FeIr8 (I4/mmm, tetragonal), +3% biaxial strain in the (001) plane by SevenNet-0 (machine-learned potential) => volume 14.3 Å³/atom
MgNa2S4Sn (P-42m, tetragonal) by GGA-PBEsol => volume 25.8 Å³/atom
CdGeInTe4Tl (I222, orthorhombic) by r²SCAN => volume 32.4 Å³/atom
IrCoRhAl4 (Amm2), -2% biaxial strain in the (001) plane by GGA-PBEsol => volume 13.7 Å³/atom
Cd2GeLa2 (Cmcm, orthorhombic) by r²SCAN => volume 28.4 Å³/atom
AgInGa5 (P4/mmm), +1.2% biaxial strain in the (110) plane by r²SCAN+SOC => volume 19.7 Å³/atom
C22H17N (C2), at 2 GPa by r²SCAN+D3(BJ)-ATM => volume 8.4 Å³/atom; vs lab value: C22H17N (C2) at ambient pressure: volume 9.67 Å³/atom (133 K, diffraction)
Ag9Al5Zn (R3, rhombohedral) by r²SCAN => volume 17.9 Å³/atom